DFT results

Q: What does hybrid DFT (HSE06) give for a (010)-oriented surface of TaMg2N3 [C2/m, #12] (9.2 Å thin film)?
A: The electron affinity χ is 3.59 eV.

Q: What does DFT (r2SCAN) give for a (101)-oriented surface of PbCaBa [P4/nmm, #129] (13.3 Å thin film)?
A: The electron affinity χ is 3.73 eV.

Task: estimate the hybrid DFT (HSE06) result for a (11-20)-oriented surface of ordered Si0.5Sn0.5 [P63mc, #186] (6.3 Å layer with hydrogen surface passivation).
Answer: electron affinity χ 2.83 eV

Q: What does DFT (r2SCAN) give for the (11-20) surface of Sc4GaGeC2 [P-6m2] (4.9 Å film)?
A: The mean density of states in a window of roughly ±0.2 eV centred on EF is 0.180 states/eV per atom.

Task: estimate the DFT-PBEsol result for a (010)-oriented surface of MnZrGe [Pnma, #62] (3.7 Å thin film).
Answer: average distance from each atom to its closest neighbor 2.568 Å, film thickness t from the outermost nuclear positions 2.270 Å and minimum atomic pair distance r_min 2.532 Å

Task: estimate the DFT-PBEsol result for Hg at the In position (site 2 of 3) in ordered In0.375Ga0.5Al0.125N [R3m, #160] (1 of 9 replaced) (remark: doubtful).
Answer: net spin magnetic moment per cell 0.119 Bohr magnetons and maximum spin magnetic moment on a single atom 0.031 Bohr magnetons

Q: What does DFT (r2SCAN) give for spinel Cr2ZnSe4?
A: The magnetization M is 0.86 μ_B/atom.
Experiment gives it a saturation moment per atom of 0.82 μB (spinel, in a saturating field, 5 K, magnetometry).

Task: estimate the hybrid DFT (HSE06) result for a (11-20)-oriented surface of CrSrF6 [R-3m, #166] (7.1 Å thin film) (remark: doubtful: this k-mesh is coarse for a metal).
Answer: IP 9.93 eV